When HfTi3Si4 (space group Pm) ((001) biaxial strain, ε∥ = +1%, ε⊥ = 0) is calculated with DFT (PBEsol), the theoretical energy band gap is 0.00 eV.
When Al2SnO5 (space group Cmcm) is calculated with PBE+D3(BJ), the theoretical energy band gap is 3.34 eV.
When Ce2ZrO6 (space group P-3m1) (under biaxial strain of -0.8% in the (0001) plane) is calculated with DFT (PBE), the theoretical energy band gap is 1.74 eV.
We ran PBEsol+D3(BJ)-ATM on GeSiC2 (space group P-6m2) (-0.5% axial strain in the [0001] direction) and found that its theoretical energy band gap is 1.19 eV.
When ScGaN2 (space group R-3m) (lattice parameters set to ScInN2 values) is calculated with DFT (PBE), the theoretical energy band gap is 1.45 eV.
We ran HSE06@PBE on Tl2As2SnS6 (space group P-3) (under biaxial strain of -2.4% in the (0001) plane) and found that its theoretical energy band gap is 1.88 eV. In experiments on unstrained Tl2As2SnS6 (P-3), the optical gap is 1.68 eV (at an unstated temperature, by diffuse reflectance).
When ZrTi9Ge6 (space group Amm2) (under biaxial strain of +1.6% in the (010) plane) is calculated with DFT (PBE), the theoretical energy band gap is 0.00 eV.
When Sn4Se5S3 (space group Cm) (+3% axial strain in the [001] direction) is calculated with HSE06@PBE, the theoretical energy band gap is 1.29 eV.
We ran PBE0@PBE on wurtzite zinc(II) sulfide and found that its theoretical energy band gap is 4.36 eV. When it is measured, the band gap is 3.91 eV (2H, 2 K, gap at Gamma).
We ran hybrid DFT (HSE06) on cubic perovskite strontium titanium oxide (under biaxial strain of +0.5% in the (001) plane) and found that its theoretical energy band gap is 3.21 eV. In the lab, unstrained SrTiO3 (Pm-3m) shows a band gap of 3.2 eV (powder, photoelectrochemical photocurrent spectrum).
When zinc blende ZnTe ((001) biaxial strain, ε∥ = +3.6%, ε⊥ = 0) is calculated with DFT (PBE), the theoretical energy band gap is 0.68 eV. Experimentally, unstrained ZnTe (cubic, F-43m) has a band gap of 2.26 eV (300 K).
When TiMo2 (space group P-3m1) is calculated with DFT (PBE), the theoretical energy band gap is 0.00 eV.
We ran r2SCAN+D3(BJ)-ATM on Si4C3Ge (space group Pm) (+2% biaxial strain in the (001) plane, other dimensions held) and found that its theoretical energy band gap is 0.00 eV.
We ran GW (G₀W₀@LDA) on wurtzite aluminum nitride (space group P63mc) (under biaxial strain of -2.4% in the (0001) plane) and found that its theoretical energy band gap is 6.46 eV. Experimentally, unstrained AlN (wurtzite, P63mc) has a band gap of 6.2 eV (300 K, direct).
We ran DFT (PBEsol) on Ga5AlP3As3 (space group Cm) (+1% uniaxial strain along [100]) and found that its theoretical energy band gap is 1.00 eV.
When Na3NbS4 (space group I-43m) is calculated with DFT (PBEsol), the theoretical energy band gap is 1.74 eV.